Formula; Space group; Case; experiment; Method; Remark; Result
NaO; P31m; N atom occupying an O lattice site (site 1 of 2), 1 in every 18 substituted; -; r2SCAN meta-GGA; -; "cell length a 6.161 Å; c lattice constant 4.444 Å; average distance from the dopant site to its nearest neighbor 1.424 Å; relative change in volume per atom 0.977 %"
GeSn3O8; Immm; Cl substituting for O (site 3 of 3), 1 in 16; -; PBE+D3; doubtful: it includes the strain energy of another functional's geometry; substitution energy 3.2 eV
AlIn3O6; R3; -; -; RPBE; doubtful; hole eff. mass (directional harmonic avg.) 2.357 mₑ
Sn3Ge5; P-43m; -; -; r2SCAN meta-GGA; -; "longitudinal wave velocity of the polycrystalline aggregate 4.457 km s⁻¹; S-wave velocity of the polycrystalline material 2.653 km s⁻¹; θD from the mean sound velocity 290.5 K"
rhombohedral Bi (10-11) surface; -; film thickness 7.6 Å; -; WC; doubtful; density of states N(E) averaged over approximately EF ± 0.2 eV 0.189 states/eV per atom
MoFe2B4; Immm; (001) surface, 18.8 Å film; -; DFT (PBEsol); -; E_surf 2.7 J m-2
In4S5Se; C2; -; -; SevenNet-l3i5 (machine-learned potential); -; lowest zone-center optical phonon frequency (negative if imaginary) 42.76 cm⁻¹
HfZrNbN3 (110) surface; I4mm; film thickness 8.9 Å; -; DFT (PBEsol); -; vacuum work function 2.6 eV
α-PbF2 (001) surface; Pnma; film thickness 15.3 Å; bulk PbF2 (cubic, Fm-3m): band gap = 5.0 eV; DFT-LDA; -; calculated Eg (direct) 4.414 eV
InGaTe2; -; sheet; -; SevenNet-0 (machine-learned potential); -; "average two-dimensional elastic modulus E2D 33.94 N/m; mixing enthalpy ΔH_mix with respect to InTe and GaTe in the same 2D structure 15.92 meV atom⁻¹"
Te-I (0001) surface; -; film thickness 15.9 Å; Te (trigonal, P3121): work function = 4.69 eV (ceramic, ultraviolet photoelectron spectroscopy); DFT (PBE); -; vacuum work function 4.5 eV
Ag6InSn; P4/mmm; -; -; r²SCAN+D3(BJ); -; density of states N(E) averaged over approximately EF ± 0.4 eV 0.310 states/eV per atom
CsRbZrCl6; F-43m; -; -; PET-OMat-S (machine-learned potential); -; "arithmetic mean of the Voigt and Reuss shear moduli 3.41 GPa; VRH Young's modulus 9.31 GPa; ω_max(Γ) of the simulation cell 310.4 cm⁻¹; alloy formation enthalpy from the Fm-3m parent compounds Rb2ZrCl6 and Cs2ZrCl6 1.734 meV atom⁻¹; Poisson's ratio (Voigt–Reuss–Hill average) 0.363; longitudinal wave velocity of the polycrystalline aggregate 2.338 km s⁻¹"
TaNbN; P3m1; neutral interstitial H atom, cell size N_atoms = 27; -; DFT (PBEsol); -; density of states N(E) averaged over approximately EF ± 0.4 eV 0.419 states/eV per atom
W4S5Se3; P3m1; neutral W interstitial, 36-atom cell, from the pure elements; -; r2SCAN meta-GGA; doubtful: it includes the strain energy of another functional's geometry; E_f 3.9 eV
Li2AlInSe4; I-4; -; -; DFT (PBEsol); -; formation energy from the elements -0.9 eV/atom
Ge3SSeTe (010) surface; Cm; film thickness 7.9 Å; -; SCAN; -; CBM depth below vacuum 4.1 eV
stannite Cu2ZnGeSe4; I-42m; -; a = 5.606 Å (reported as stannite, Cu/Zn disorder likely, X-ray diffraction); DFT (PBE); -; "cell length a 5.665 Å; c lattice constant 11.30 Å"
scheelite-type ZrGeO4 (001) surface; -; film thickness 8.0 Å; -; optB88-vdW; -; ionization potential (IP) 7.6 eV
Ca3PI3; I4_132; Se atom occupying an I lattice site, 1 in every 12 substituted; -; LAK; -; "total magnetization of the cell 1 Bohr magnetons; maximum spin magnetic moment on a single atom 0.162 Bohr magnetons"
wurtzite AgBr (11-20) surface; P6_3mc; film thickness 17.4 Å; AgBr (Fm-3m): ionisation energy = 6 eV (photoemission threshold); DFT (PBEsol); -; ionization potential (IP) 6.1 eV
SnGe; P3m1; Si substituting for Ge (next to 4 Ge), 1 in 12; -; DFT (PBEsol); doubtful: it includes the strain energy of another functional's geometry; substitution energy 0.2 eV
AlInN2; P4/mmm; -; -; MACE-MPA-0 (machine-learned potential); -; cell volume per atom 11 Å^3/atom
Mg6S3SeTe2; Pmm2; -; -; DFT (PBEsol); -; "calculated largest energy gap near the Fermi level 1.823 eV; calculated energy gap between occupied and unoccupied states 1.823 eV"